DFT results

cubic CuPdIrTi (space group F-43m); r²SCAN; density of states N(E) averaged over approximately E_F ± 0.2 eV 0.299 states/eV per atom; mean magnitude of the group velocity on the Fermi surface 4.187 10⁵ m/s
tetragonal ZnAgRbO2 (space group I4mm); N12; computed bandgap 0.00 eV
La3Y3InGa2Ge3 (space group C2), -3% biaxial strain in the (001) plane; r²SCAN; frequency of the lowest Γ-point optical mode (negative values denote imaginary frequencies) 67.98 1/cm
tetragonal Co2LuGe2 (space group I4/mmm), +1.5% uniaxial strain along [001]; GGA-PBEsol; volume per atom 14.9 Å³ per atom
trigonal Bi3Sb2S (space group P-3m1); BEEF-vdW; density of states N(E) averaged over approximately E_F ± 0.2 eV 0.647 states/eV per atom
cubic Fe5Hf (space group F-43m); PET-OMat-S (machine-learned potential); Voigt–Reuss–Hill shear modulus 68.92 GPa; VRH-averaged elastic modulus E 180.8 GPa; elastic modulus C11 240.3 GPa; elastic modulus C12 119.7 GPa; elastic modulus C44 75.30 GPa; Poisson's ratio (Hill) 0.312
rhombohedral ordered Mg0.4Zn0.6S0.2Te0.8 (space group R3m), +0.5% biaxial strain in the (11-20) plane; GGA-PBEsol; volume per atom 28.0 Å³ per atom
tetragonal AlHg2CuTe4 (space group I-42m); DFT-LDA (remark: without LO-TO splitting); ω_max(Γ) 309 1/cm
cubic Ni4PtZr (space group F-43m), at 7.5 GPa; HSE03 (remark: without LO-TO splitting); ω_max(Γ) 397 1/cm
cubic NbAu3Se4 (space group P-43m); GGA-PBEsol; volume per atom 26.9 Å³ per atom
hexagonal WTiS2Te2 (space group P-6m2); rVV10; formation enthalpy -0.62 eV atom⁻¹
tetragonal CdSnAs2 (cadmium tin diarsenide) (space group P-4m2), -1.2% biaxial strain in the (001) plane; PET-OMat-S (machine-learned potential); mean κ_lat (T = 300 K) 7.638 W/(m K); lattice thermal conductivity κ_⊥ (normal to c) at 300 K 7.930 W/(m K); lattice thermal conductivity parallel to c (300 K) 7.056 W/(m K); κ_l,avg (300 K, no isotope scattering) 7.817 W/(m K); vs expt.: unstrained CdSnAs2 (chalcopyrite, I-42d): thermal conductivity = 4 W/(m K) (300 K)
monoclinic ordered Cd0.5Mg0.5S0.5Se0.5 (space group Pm); HSE; computed bandgap 2.58 eV
tetragonal ZnCu2Au (space group I4/mmm); HSE (remark: doubtful: it includes the strain energy of another functional's geometry); formation enthalpy -0.15 eV atom⁻¹
In2Au4AsBi (space group I4/mmm); PET-OMat-S (machine-learned potential) (remark: doubtful: it relaxed to a cell whose proportions differ from the given one's by over 8%); frequency of the lowest Γ-point optical mode (negative values denote imaginary frequencies) -36.74 1/cm
rhombohedral perovskite potassium metaniobate; DFT-LDA; volume per atom 12.4 Å³ per atom; vs expt.: KNbO3 (P4mm): volume = 12.98 Å³/atom (diffraction)
tetragonal AgPN2 (space group I-42d); HSE; formation enthalpy -0.10 eV atom⁻¹
tetragonal SnHgAu2Te4 (space group I-42m); HSE; volume per atom 33.2 Å³ per atom
cubic SnNiLuLi (space group F-43m), -2% biaxial strain in the (001) plane; OFR2; computed smallest valence-to-conduction band gap at the same k-point 0.988 eV
tetragonal IrFe4 (space group I4/m), +3% uniaxial strain along [110], other dimensions held; GGA-PBEsol (remark: without LO-TO splitting); ω_max(Γ) 291 1/cm
rhombohedral ordered Sc0.2Ga0.4Al0.4N (space group R3m); evGW0@PBEsol; computed smallest valence-to-conduction band gap at the same k-point 3.862 eV
tetragonal AgCo2Sc (space group P4/mmm); DFT-LDA; net magnetic moment μ 0.43 μB/atom
La3AsP (space group C2/m); r²SCAN; volume per atom 33.2 Å³ per atom
monoclinic InAsS (space group P21/m), +1.6% uniaxial strain along [100]; DFT-LDA; volume per atom 20.8 Å³ per atom